First-principles data

formula	symmetry	system	theory	remark	work function [eV]	measured
tetragonal LaPdRuSn2(1 0 0)	I-4m2, tetragonal	4.5 Å thick film	DFT (PBE)	-	4.05	-
tetragonal InAl4(1 1 0)	I4/mmm, tetragonal	4.2 Å thick film	DFT (PBEsol)	-	4.35	-
tetragonal CuAuSn(0 0 1)	I4/mmm, tetragonal	6.4 Å thick film	DFT (r2SCAN)	-	4.49	-
Mo3CrN4	P-6m2	(11-20) surface, 4.2 Å film	DFT (PBE)	doubtful	4.09	-
tetragonal cobalt(II) fluoride(0 0 1)	P42/mnm, tetragonal	6.4 Å thick film	DFT (PBEsol)	-	4.90	-
hexagonal scandium phosphide(11-20)	P63/mmc, hexagonal	5.5 Å thick film	DFT (PBEsol)	doubtful	4.22	-
trigonal HfSeTe	P3m1, trigonal	2D slab, 2 monolayers	DFT (LDA)	doubtful	5.13	-
hexagonal ScRuGe(10-10)	P-62m, hexagonal	5.9 Å thick film	DFT (PBEsol)	-	3.91	-
rhombohedral ScVNO(11-20)	R3m, rhombohedral	9.0 Å thick film	DFT (PBE)	doubtful	2.17	-
monoclinic tungsten diarsenide(1 0 0)	C2/m, monoclinic	4.0 Å thick film	DFT (PBE)	-	4.46	-
orthorhombic tungsten carbide(0 0 1)	Cmcm, orthorhombic	8.9 Å thick film	DFT (PBEsol)	-	4.72	WC (P-6m2): work function = 3.6 eV (Richardson value, A = 2.7 A/cm2K2, thermionic emission)
Ti2NbCN2	Immm	(001) surface, 4.6 Å film	DFT (PBEsol)	-	3.12	-
rhombohedral NiFe(11-20)	R-3m, rhombohedral	3.8 Å thick film	DFT (r2SCAN)	-	3.97	-
ScVSi4	-	(110) slab, thickness ≈ 8 Å, indices referred to the ordered cell, La substituted for the outermost Sc	DFT (LDA)	doubtful: the cells may differ in a second way, such as a distortion that only some of them made, so their differences needn't come from the stated change	3.71	-
hcp cobalt(0001)	P63/mmc, hexagonal	15.8 Å thick film	DFT (PBE)	-	5.03	work function = 5.1 eV (hcp, (0001) face, 300 K, photoemission)
monoclinic CoNiGeSi(0 0 1)	P21/m, monoclinic	5.8 Å thick film	DFT (PBEsol)	-	4.48	-
EuGe2-type calcium disilicide(11-20)	-	7.8 Å thick film	DFT (LDA)	-	4.04	-
tetragonal Ca4P2O(1 0 0)	I4/mmm, tetragonal	6.8 Å thick film	r2SCAN+rVV10	-	3.18	-
tetragonal AgCu(1 1 0)	P4/nmm, tetragonal	4.0 Å thick film	DFT (PBEsol)	doubtful: the k-mesh, or the interpolation on it, may be too coarse	4.72	-
orthorhombic PdNiGeSi(1 0 0)	Pmn21, orthorhombic	3.4 Å thick film	DFT (LDA)	-	4.81	-
tetragonal ferrous chloride(1 0 0)	P42/mnm, tetragonal	8.9 Å thick film	DFT (PBE)	not the ground state	5.74	-
Na2Pt	P63/mmc	(10-10) surface, 12.7 Å film	DFT (PBEsol)	-	2.27	-
cubic niobium-tin(1 1 1)	Pm-3m, cubic	7.2 Å thick film	DFT (PBE)	-	4.23	-
Ru2Rh	C2/m	(001) surface, 18.4 Å film	DFT (PBEsol)	-	5.07	-
rocksalt hafnium carbide(0 0 1)	-	11.6 Å thick film	rVV10	-	4.38	HfC (Fm-3m): work function = 4.63 eV
monoclinic RuCoSi2(1 0 0)	P21, monoclinic	4.6 Å thick film	DFT (PBEsol)	doubtful: the cells may be in different spin or electronic states, so their differences needn't come from the stated change	4.68	-
cubic VCoSi(1 1 0)	F-43m, cubic	7.6 Å thick film	DFT (LDA)	-	4.69	-
body-centered tetragonal tin(1 1 0)	I4/mmm, tetragonal	15.1 Å thick film	DFT (PBE)	-	3.97	Sn (I41/amd): work function = 4.38 eV (clean surface in vacuum)
Li2AuGa	F-43m	(110) surface, 8.7 Å film	DFT (LDA)	-	4.13	-
CuAu-I-type NiMn(1 1 0)	-	8.2 Å thick film	DFT (PBE)	-	4.53	-
C54-titanium disilicide(0 1 0)	-	10.2 Å thick film	DFT (PBEsol)	-	4.65	TiSi2 (Fddd): work function = 4 eV
CuZnO2	-	(110) film, about 8 Å thick ({110} on the underlying tetragonal axes), with Pb for the outermost Cu	DFT (LDA)	-	4.85	-